DFT results

Formula  Symmetry  Case  Functional  Result  experimental value
CaWO4  I41/a  -  B3LYP  V/N 13.6 Å³ per atom  volume 13.04 Å³/atom (298 K, diffraction)
Ba3Ta2Se9  P21/c  on the r2SCAN+rVV10 structure  r2SCAN+rVV10 with independent particles and HSE06's gap, where absorption reaches 1 per μm  calculated optical energy gap 2.02 eV  band gap 1.6 eV (monoclinic Ba3TM2Se9 type, powder, 298 K, UV-vis diffuse reflectance)
NaCl-type calcium selenide  -  -  AM05  K0 50 GPa  bulk modulus 49 GPa (rock-salt)
Sm₂Ti₂O₅S₂  I4/mmm, #139  -  PBE+D3  E_form -2.94 eV/atom  -